First-principles data

Formula & Symmetry & System & experiment & Functional & Remark & net spin moment [μB/atom] \\
\hline
LiTiTe2 & P-3m1 & - & - & revPBE & - & 0.17 \\
SmS & Fm3̄m & uniaxial [110] strain of -1% & - & PBEsol & - & 2.92 \\
K₂Mn₆O₁₃ & C2/m & - & - & r²SCAN & - & 0.86 \\
CrNb₃S₆ & P6₃22 & ferromagnetic configuration & CrNb3S6 (P6322): net moment 0.29 μB/atom (give or take 0.1, with its helix polarised by a field, at a low temperature, by magnetometry, on a single crystal) & PBE & - & 0.30 \\
AlMn & P4/mmm & - & - & r2SCAN+rVV10 & not the ground state; doubtful: it relaxed to a cell whose proportions differ from the given one's by over 8% & 0.00 \\
Co₂PdNi & P2₁/m & - & - & WC & - & 1.10 \\
fcc Ni & - & under biaxial strain of +1.5% in the (001) plane, other dimensions fixed & unstrained Ni (fcc, Fm-3m): saturation moment per atom 0.6 μB & PBE & - & 0.66 \\
LiCoV₃O₈ & C2/m & - & - & PBE+U & - & 0.39 \\